DFT results

Compound  Space group  Case  Functional  Remark  Result  lab value
CdHgSe2  P-4m2  -  PET-OMat-S (machine-learned potential)  -  Debye temperature derived from elastic moduli 161.3 K  -
Zr3Ga2  P4/mbm  (100) surface, 10.9 Å film  DFT-PBEsol  -  specific surface energy 2.2 J/m²  -
Si2GeO6  C222  -  DFT-r2SCAN  -  volume per atom 15 Å3/atom  -
rhombohedral NiZnSe2  R-3m, no. 166  (11-20) surface plane, film thickness 7.2 Å  DFT (LDA)  -  workfunction 5.0 eV  -
rhombohedral Ti3HfCN3  R3m, no. 160  -  DFT-PBE  without LO-TO splitting  highest optical phonon frequency at Γ 658 cm^-1  -
Cd4S2SeTe  R3m  Al substituting for Cd (next to 1 S and 3 Se), 25% Al  DFT-PBE  -  calculated HOMO-LUMO gap 0.000 eV  -
B3 ZnO  -  (110) surface plane, film thickness 11.3 Å  DFT-PBEsol  -  specific surface energy 1.0 J/m²  -
Al5P4As  I-4  (100) surface, 13.1 Å film  DFT-PBEsol  -  average nearest-neighbour interatomic distance 2.352 angstrom; extent of the slab's atomic coordinates along the surface normal 12.26 angstrom; separation of the closest pair of atoms 2.299 angstrom  -
triclinic TiVP4O14  P1, no. 1  neutral vanadium-on-P antisite defect (site 2 of 4), simulation box of 40 atoms  PBE0  doubtful  calculated max. energy gap near E_F 3.693 eV  -
hexagonal close-packed Zn  -  -  DFT-PBE  -  volume per atom 15 Å3/atom  volume = 15.21 Å³/atom (diffraction)
Y2CSe  -  (11-20)-oriented film, slab thickness of about 7 Å, surface indexed in the ordered cell  DFT-PBE  -  electron affinity 2.5 eV  -
MnP-type IrSi  Pnma  (001) surface, 12.5 Å film  WC  doubtful: it includes the strain energy of another functional's geometry  specific surface energy 2.4 J/m²  -